1T-RhTe2 in P-3m1; revPBE; volume per atom: 26.6 A^3/atom [experiment: RhTe2 (Pa-3): volume = 22.27 Å³/atom (diffraction)]
Pt4Ni2Ge3 in Amm2; DFT-PBEsol; unit-cell parameter a: 3.257 angstrom; b-axis lattice constant: 11.75 angstrom; c: 6.720 angstrom; density: 14.41 g/cc; average nearest-neighbor distance: 2.449 angstrom
gallium monoselenide, atomically thin sheet; HSE06@PBE; calculated energy gap: 2.96 eV
lanthanum yttriate in P3m1; HSE06@PBE; calculated direct gap Eg,dir: 6.225 eV
Ag3NbS4 in P-43m; DFT-PBEsol; static dielectric constant: 5.6
NbCrC in P2/m; DFT-PBE; density of states within about 0.2 eV of the Fermi energy: 0.640 states/eV per atom
wurtzite cadmium(II) telluride in P63mc, +1% biaxial strain in the (0001) plane; PET-OMat-S (machine-learned potential) (remark: without LO-TO splitting); highest Γ-point phonon frequency: 133 cm^-1 [experiment: unstrained CdTe (F-43m): highest zone-centre phonon = 141 cm⁻¹ (Raman scattering)]
Co3MnRb4F12 in Cmmm; PBE+U; unit-cell parameter a: 8.499 angstrom; b-axis lattice constant: 16.65 angstrom; c: 4.217 angstrom